Computed values

tetragonal Al2TaRu3 (P4/mmm, tetragonal) / PBE / calculated VBM–CBM gap: 0.0 eV
hexagonal TiWAlC (P-6m2, hexagonal) / PBEsol (remark: without LO-TO splitting) / highest phonon wavenumber at q = 0 (without LO–TO splitting): 707 cm-1
cubic HfPtSi (F-43m, cubic), biaxial ε∥ = +1.2%, (001) plane / LDA (remark: doubtful) / effective mass of electrons: 1.12 mₑ
Mg2Si (Fm-3m), -2.25% biaxial strain in the (001) plane / PBEsol+D3(BJ) / cell volume per atom: 20 Å³ per atom [expt.: unstrained Mg2Si (Fm-3m): volume = 21.34 Å³/atom (diffraction)]
cubic RuRhAgTi (F-43m, cubic) / MACE-MPA-0 (machine-learned potential) / cell volume per atom: 15 Å³ per atom
antifluorite Li2Se (Fm-3m), at 6 GPa / PBEsol / effective mass of electrons: 0.35 mₑ
rhombohedral KN3 (R-3m, rhombohedral) / r²SCAN (remark: doubtful) / hole eff. mass (directional harmonic avg.): 2.339 mₑ
rock-salt YSe / PBEsol / C44: 14.90 GPa / Hill-averaged Poisson ratio: 0.319 / longitudinal acoustic velocity (polycrystalline average): 4.736 km/s / speed of sound (shear waves, polycrystal): 2.441 km/s / Debye temperature ΘD from the average sound velocity: 286.0 K
wurtzite InAs / PBEsol / bulk modulus K: 56 GPa [expt.: InAs (zincblende, F-43m): bulk modulus = 60 GPa]
diamond cubic Si, P = 4 GPa / PBEsol (remark: without LO-TO splitting) / highest phonon wavenumber at q = 0 (without LO–TO splitting): 530 cm-1 [expt.: Si (Fd-3m) at ambient pressure: highest zone-centre phonon = 520 cm⁻¹ (Raman scattering)]
tetragonal ZrVC2 (P4/mmm, tetragonal) / PBEsol / formation energy per atom: -0.5 eV/atom
rhombohedral LiNO3 (R-3c, rhombohedral) / PBEsol / lattice parameter a: 4.688 angstrom / lattice parameter c: 14.89 angstrom / crystal density: 2.424 g/cm³ / mean nearest-neighbor separation: 1.435 angstrom / shortest O–neighbor distance in the first coordination shell: 1.260 angstrom / distance from O to its farthest first-shell neighbor: 1.260 angstrom [expt.: a = 4.68, c = 15.23 Å (G0_1 type), density = 2.38 g/cm³ (298 K)]
tetragonal HfSiC2 (P-4m2, tetragonal), biaxial ε∥ = +0.75%, (001) plane / vdW-DF-C09 / E_strain: 1.227 meV/atom / average in-plane stress (σxx + σyy)/2 (tensile > 0): 1.935 GPa
zinc-blende InP, -2.25% [001] uniaxial strain / revPBE / hole eff. mass (directional harmonic avg.): 0.079 mₑ / E_strain: 2.268 meV/atom / uniaxial stress σ (positive in tension): -1.154 GPa [expt.: unstrained InP (F-43m): hole mass = 0.56 m_e (300 K)]
Na2Te (Fm-3m), at 4 GPa / PBEsol / bulk modulus K: 36 GPa
Zr2CN (R-3m) / r²SCAN / cell volume per atom: 13 Å³ per atom